Simulation summary

orthorhombic KNbO₃ in No. 38 (under 10 GPa pressure) was studied in DFT-PBEsol, where its calculated smallest valence-to-conduction band gap at the same k-point equals 2.455 eV.

tetragonal Fe₂AgGa₃ in No. 123 (lattice fixed to that of Fe₂AgAl₃) was studied in optPBE-vdW, where its net spin moment equals 0.1 Bohr magnetons per atom.

Within r2SCAN+rVV10, SrCaCu4O6 in P21/m is found to have an atomic volume of 13 Å^3/atom.

rhombohedral CaIn₂PbCl₆ in No. 146 was studied in hybrid DFT (HSE06), where its heat of formation equals -1.5 eV atom⁻¹.

monoclinic Mo₃SSe₅ in No. 8 was studied in r2SCAN+D3(BJ), where its length of lattice vector a equals 13.03 Å, its lattice parameter b equals 3.283 Å, its lattice constant c equals 9.961 Å, its calculated density equals 6.581 g/cc, its average nearest-neighbour interatomic distance equals 2.482 Å and its β (conventional cell) equals 122.1 degrees.

tetragonal MnNi₆Cu in No. 123 was studied in hybrid DFT (HSE06), where its net spin moment equals 1.1 Bohr magnetons per atom.

tetragonal Pt₂In in No. 139 (under 15 GPa pressure) was studied in WC, where its density of states N(E) averaged over approximately E_F ± 0.2 eV equals 0.390 states/eV per atom and its average v_F equals 7.708 10⁵ m/s.

tetragonal TaTi₄W₅ in No. 123 was studied in TM, where its atomic volume equals 16 Å^3/atom.

orthorhombic Rb₄F₃Br in No. 47 (lattice fixed to that of Cs₄F₃Br) was studied in SOGGA11, where its calculated E_gap equals 2.7 eV.

Within WC, cubic HfCrRuAl in No. 216 (+2.4% equibiaxial strain in (111)) (remark: doubtful: the k-mesh, or the interpolation on it, may be too coarse) is found to have a net spin moment of 0.7 Bohr magnetons per atom.

tetragonal Sb₅Te₂ in No. 139 was studied in DFT (LDA), where its atomic volume equals 27 Å^3/atom.

Within DFT-PBEsol, monoclinic In₈Ge₃ in No. 12 (remark: doubtful: the k-mesh, or the interpolation on it, may be too coarse) is found to have a density of states N(E) averaged over approximately E_F ± 0.4 eV of 0.423 states/eV per atom.

Within DFT (r2SCAN), tetragonal Fe₃Pt₂Pd₃ in No. 115 (+3% equibiaxial strain in (001)) is found to have a density of states N(E) averaged over approximately E_F ± 0.2 eV of 0.648 states/eV per atom, a spin polarization P close to the Fermi level of -50.64 % and a largest single-site spin moment (m_max) of 3.291 μB.

cubic Mg₃CdS₄ in No. 215 was studied in DFT-PBEsol, where its atomic volume equals 23 Å^3/atom.

β′-TiCu₄ was studied in PET-OMat-S (machine-learned potential), where its heat of formation equals -0.1 eV atom⁻¹. In experiments on TiCu4 (Pnma), the formation enthalpy is -27.65 kJ/mol (calorimetry).

Li2HgSiS3Se in Cc was studied in vdW-DF-C09, where its CBM effective mass equals 0.19 m_e.

Within DFT (r2SCAN), tetragonal Al₈Pb in No. 139 is found to have a calculated density of 4.369 g/cc, an average nearest-neighbour interatomic distance of 2.786 Å, a length of lattice vector a of 8.947 Å, a lattice constant c of 4.017 Å and an average distance from the Pb site to its 12 nearest neighbors of 3.039 Å.

CsHTe in P21/m was studied in vdW-DF2, where its heat of formation equals -0.6 eV atom⁻¹.

Within hybrid DFT (HSE06), monoclinic ZrV₃O₈ in No. 8 is found to have a calculated E_gap of 2.0 eV.

Within PBEsol+D3(BJ), orthorhombic SrLaAg₂Si₂ in No. 51 (lattice fixed to that of SrLaZn₂Si₂) is found to have a density of states N(E) averaged over approximately E_F ± 0.4 eV of 0.496 states/eV per atom.

rhombohedral TaNb₄N₅ in No. 166 was studied in DFT-PBEsol, where its heat of formation equals -1.2 eV atom⁻¹.

Within DFT-PBEsol, Ba3Y4O9 in R3 is found to have an atomic volume of 17 Å^3/atom.

Within OFR2, trigonal AuAgZn₂In₂ in No. 156 (lattice fixed to that of AuAgCu₂In₂) is found to have a density of states N(E) averaged over approximately E_F ± 0.2 eV of 0.325 states/eV per atom.

orthorhombic BaGa₂Se₄ in No. 66 (+2.25% (010) biaxial strain, out-of-plane dimension fixed) was studied in hybrid DFT (HSE06), where its calculated smallest valence-to-conduction band gap at the same k-point equals 3.063 eV.